Q: What does HSE06 give for MnLi₄Au (Cmmm) (remark: not the ground state)?
A: The density of states within about 0.4 eV of the Fermi energy is 0.351 states/eV per atom and the largest single-site spin moment (m_max) is 4.538 μ_B.

Q: What does GW (G₀W₀@PBEsol) give for ordered Ga₀.₇₅Al₀.₂₅P₀.₂₅As₀.₇₅ (P3m1)?
A: The theoretical smallest valence-to-conduction band gap at the same k-point is 1.605 eV.

Task: estimate the PBEsol+D3(BJ)-ATM result for PuB₁₂ (Fm3̄m) (remark: without LO-TO splitting).
Answer: highest optical phonon frequency at Γ 1079 cm-1

Q: What does PBEsol give for ZnTiF₆ (R3̄) (remark: doubtful)?
A: The harmonic average of the effective mass of holes over crystal directions is 1.691 m_0.

Task: estimate the HSE06+D3(BJ) result for CF₃I (Cmce) (at 1.5 GPa).
Answer: theoretical smallest valence-to-conduction band gap at the same k-point 4.595 eV and harmonic average of the effective mass of holes over crystal directions 1.437 m_0

Task: estimate the HISS result for LaYAsSb (R3m).
Answer: theoretical electronic band gap 0.00 eV

Q: What does PBEsol give for NaMoGa₂F₆ (Fm3̄m)?
A: The average electron effective mass is 0.50 m_0.

Task: estimate the MACE-MPA-0 (machine-learned potential) result for TiCo₅ (Cm) (biaxial ε∥ = -0.75%, (010) plane).
Answer: V/N 11.5 Å³/atom

Q: What does rev-vdW-DF2 give for 1T-Sc₂CCl₂?
A: The theoretical smallest valence-to-conduction band gap at the same k-point is 1.089 eV.

Q: What does r²SCAN give for trirutile WV₂O₆ (ε_[100] = +0.75%, uniaxial)?
A: The density of states within about 0.4 eV of the Fermi energy is 0.367 states/eV per atom, the electron spin polarization in an energy window around EF is 99.22 %, the largest single-site spin moment (m_max) is 1.567 μ_B, the total energy per atom referenced to zero strain is 0.312 meV per atom and the uniaxial normal stress (compression negative) is 1.161 GPa.
In the lab, unstrained WV2O6 (P42/mnm) shows an ordered moment of 0.9 μB (for V, neutron powder diffraction).

Q: What does PBEsol give for WTi₃O₈ (Immm) (biaxial ε∥ = +1.2%, (001) plane)?
A: The magnetic moment per atom is 0.09 μB per atom.

Q: What does AM05 give for ZrRuAs (P-62m)?
A: The density of states within about 0.2 eV of the Fermi energy is 0.642 states/eV per atom.

Task: estimate the MACE-MPA-0 (machine-learned potential) result for Au8Ba2Bi3As (Pm) (remark: doubtful: it relaxed to a cell whose proportions differ from the given one's by over 8%; without LO-TO splitting).
Answer: highest optical phonon frequency at Γ 139 cm-1

Task: estimate the optB88-vdW result for Na₂MnS₂ (Ibam) (using the Na₂CoS₂ cell parameters).
Answer: density of states within about 0.2 eV of the Fermi energy 0.345 states/eV per atom, electron spin polarization in an energy window around EF 26.55 % and largest single-site spin moment (m_max) 3.966 μ_B

Task: estimate the LDA+SOC result for Re₃Ir (Pm3̄m) (ε_biax = +2% in the (001) plane, all other strains zero).
Answer: density of states within about 0.2 eV of the Fermi energy 0.778 states/eV per atom and average Fermi velocity 5.048 10⁵ m/s

Q: What does r²SCAN give for Ca₃Cu₃As₂Sb (P6̄2m)?
A: The crystallographic density Dx is 5.420 g/cc, the mean nearest-neighbour (NN) spacing is 2.769 Å, the unit-cell parameter a is 6.934 Å, the unit cell dimension c is 4.286 Å and the average Cu-site bond length (12 nearest neighbors) is 3.041 Å.